Calculated properties

Ba$_{2}$PtIrN$_{2}$ (space group P4/mmm) by r2SCAN -> room-temperature resistivity 4 μΩ-cm
TaPt (space group P4/mmm) by PBEsol -> room-temperature resistivity 10 μΩ-cm
Cu3Au-type LiAu$_{3}$ by r2SCAN -> room-temperature resistivity 8 μΩ-cm
RhPdCuGa (space group F$\bar{4}$3m) by PBEsol -> room-temperature resistivity 4 μΩ-cm
CuGePSe (space group R3m) by r2SCAN -> room-temperature resistivity 67 μΩ-cm
Na$_{2}$RhH$_{3}$ (space group Immm) by r2SCAN -> room-temperature resistivity 9 μΩ-cm
Ti$_{2}$GaC MAX phase by PBEsol -> room-temperature resistivity 14 μΩ-cm
ScHfOsIr (space group F$\bar{4}$3m) by r2SCAN -> room-temperature resistivity 11 μΩ-cm
LiRu2Rh2 (space group R-3m) by PBEsol -> room-temperature resistivity 8 μΩ-cm
B11 TiAu (space group P4/nmm) by PBEsol -> room-temperature resistivity 15 μΩ-cm
SrGaSn (space group P63mc) by r2SCAN -> room-temperature resistivity 43 μΩ-cm
CaPd6Pb (space group Fm-3m) by PBEsol -> room-temperature resistivity 25 μΩ-cm
ordered TiSb$_{0.5}$P$_{0.5}$ (space group P6$_{3}$/mmc) by r2SCAN -> room-temperature resistivity 31 μΩ-cm
KRuP (space group P4/nmm) by PBEsol -> room-temperature resistivity 26 μΩ-cm
NiRhBe2 (space group Fm-3m) by PBEsol -> room-temperature resistivity 4 μΩ-cm
LaGa$_{4}$ (space group I4/mmm) by PBEsol -> room-temperature resistivity 23 μΩ-cm
BaInSn (space group P3m1) by r2SCAN -> room-temperature resistivity 97 μΩ-cm
tetragonal diplatinum silicide by PBEsol -> room-temperature resistivity 4 μΩ-cm; vs experimental value: Pt2Si (I4/mmm): resistivity 35.2 μΩ cm (film, 295 K, four-point probe)
SrOsPH (space group P4/nmm) by r2SCAN -> room-temperature resistivity 25 μΩ-cm
Li$_{7}$Pd$_{2}$ (space group P$\bar{3}$m1) by PBEsol -> room-temperature resistivity 14 μΩ-cm
Rb$_{2}$InSn$_{3}$O$_{8}$ (space group R$\bar{3}$m) by r2SCAN -> room-temperature resistivity 50 μΩ-cm
Li$_{4}$PdPt$_{3}$H$_{4}$ (space group P4/mmm) by PBEsol -> room-temperature resistivity 3 μΩ-cm
Pd$_{2}$CuIn (space group I4/mmm) by r2SCAN -> room-temperature resistivity 4 μΩ-cm
Sc$_{2}$AsS (space group R$\bar{3}$m) by r2SCAN -> room-temperature resistivity 19 μΩ-cm